First-principles data

Crystal	Symmetry	System	Functional	Remark	Result	observed
tetragonal K2MoOCl5	I4mm, tetragonal	-	DFT (r2SCAN)	doubtful	effective mass of electrons 1.98 m_e	-
tetragonal Co6SiSb	P4/mmm, tetragonal	-1.5% axial strain in the [001] direction	DFT (PBEsol)	-	a-axis length 3.577 Å; lattice parameter c 6.922 Å; ρ 9.440 g/cm^3; mean NN distance 2.428 Å; shortest center-to-vertex distance in the Si coordination polyhedron 2.394 Å; longest center-to-vertex distance in the Si coordination polyhedron 2.529 Å	-
TaRuCoPt	Pmmm	-	DFT (r2SCAN)	-	D(E) averaged from about 0.2 eV below to about 0.2 eV above EF 0.544 states/eV per atom; mean Fermi velocity ⟨vF⟩ 4.232 10⁵ m/s	-
cubic Sc2Ni6B	Fm-3m, cubic	-	rMS-RPBEl	-	D(E) averaged from about 0.2 eV below to about 0.2 eV above EF 0.694 states/eV per atom	-
Fe2Co2Pd5Au3	Cm	-	DFT (r2SCAN)	-	V/N 14.7 Å^3/atom	-
orthorhombic Bi2O2S	Pnnm, orthorhombic	-	DFT (r2SCAN)	-	computed energy gap 1.21 eV	-
tetragonal MnGaGe	P4/nmm, tetragonal	biaxially strained by +2% in the (001) plane	SevenNet-l3i5 (machine-learned potential)	-	V/N 15.7 Å^3/atom	-
ZrS3	Cmcm	-	optB86b-vdW	-	V/N 21.1 Å^3/atom	-
orthorhombic Mn2ZrCSi	Cmcm, orthorhombic	moments aligned ferromagnetically	DFT (PBEsol)	-	V/N 12.2 Å^3/atom	-
CO2	Fm-3m	-	rev-vdW-DF2	-	V/N 7.5 Å^3/atom	CO2 (Pa-3): volume = 14.82 Å³/atom (150 K, diffraction)
orthorhombic Pb4Sn3S7	Imm2, orthorhombic	-	hybrid DFT (HSE06)	-	computed lowest direct bandgap 0.230 eV	-
tetragonal SnSe	I4/m, tetragonal	P = 3 GPa	PET-OMat-S (machine-learned potential)	-	V/N 29.7 Å^3/atom	SnSe (Fm-3m) at ambient pressure: volume = 27.27 Å³/atom (diffraction)
monoclinic Na4K2I5Cl	C2/m, monoclinic	-	SevenNet-l3i5 (machine-learned potential)	without LO-TO splitting	highest phonon wavenumber at q = 0 (without LO–TO splitting) 145 cm-1	-
rhombohedral K2BaSnI6	R3, rhombohedral	P = 2 GPa	hybrid DFT (HSE06)	-	computed lowest direct bandgap 3.646 eV	-
monoclinic Cu3Ag3Sn2In2	Pm, monoclinic	-	hybrid DFT (HSE06)	-	E_f 0.03 eV/atom	-
monoclinic BaGe3Te4	Pm, monoclinic	-	evGW0@r²SCAN	-	computed lowest direct bandgap 0.984 eV; median of the optical transition energies 3.258 eV	-
pyrite-type IrSe2	-	-	DFT (PBEsol)	-	V/N 18.1 Å^3/atom	IrSe2 (Pnma): volume = 19.35 Å³/atom (diffraction)
cubic CsNa2Bi	Fm-3m, cubic	lattice fixed to that of CsNa2Sb	evGW0@r²SCAN	-	computed energy gap 1.31 eV	-
hexagonal ordered ZrSb0.5P0.5	P63/mmc, hexagonal	-	DFT (PBEsol)	-	V/N 20.5 Å^3/atom	-
Ga2PAs	Cm	+2% biaxial strain in the (010) plane	HISS	-	computed energy gap 1.99 eV	unstrained GaP0.5As0.5 (alloy, F-43m): band gap = 2.05 eV
tetragonal YGaO3	P4mm, tetragonal	-	HSE06+D3	-	computed lowest direct bandgap 5.215 eV	-
IrPd2Ge4	P-1	-2% uniaxial strain along [001]	DFT (r2SCAN)	-	a-axis length 3.367 Å; lattice parameter b 6.223 Å; lattice parameter c 6.391 Å; ρ 9.879 g/cm^3; mean NN distance 2.496 Å; shortest center-to-vertex distance in the Ge coordination polyhedron 2.490 Å	-
Ag2CuInS4	I-42m	+1.6% biaxial strain in the (001) plane, other dimensions held	DFT (PBEsol)	doubtful: the average over energy may be far from the value at the Fermi level itself, and can even change the other way	D(E) averaged from about 0.2 eV below to about 0.2 eV above EF 0.694 states/eV per atom	-
orthorhombic SrPdNiAl5	Imm2, orthorhombic	-	DFT (PBEsol)	-	lowest q = 0 optical phonon frequency ν_opt (minus sign if imaginary) 91.63 cm-1	-
rhombohedral Ir3Zn4	R-3m, rhombohedral	-	r²SCAN+rVV10	-	computed energy gap 0.00 eV	-
tetragonal V2Ir3Zn	P4/mmm, tetragonal	-	vdW-DF2	-	E_f -0.43 eV/atom	-
Zr3IrCoNiAl3	P-62c	-	r²SCAN+rVV10	-	D(E) averaged from about 0.4 eV below to about 0.4 eV above EF 0.495 states/eV per atom	-
SbN9	R-3	at 0.5 GPa	HSE06+D3	-	dilatation ΔV/V -3.535 %	-
La4RhAg2In	R-3m	+2% biaxial strain in the (0001) plane	PET-OMAD-S (machine-learned potential)	-	V/N 26.8 Å^3/atom	-
tetragonal HfTa2Fe3	P4/mmm, tetragonal	lattice fixed to that of NbTa2Fe3	OFR2	-	computed energy gap 0.00 eV	-
Al2GaP2As	I4mm	-	MS-PBEl	-	V/N 17.1 Å^3/atom	-
hexagonal FeZn2Al3Ga3	P-62m, hexagonal	-	MACE-MPA-0 (machine-learned potential)	-	E_f -0.09 eV/atom	-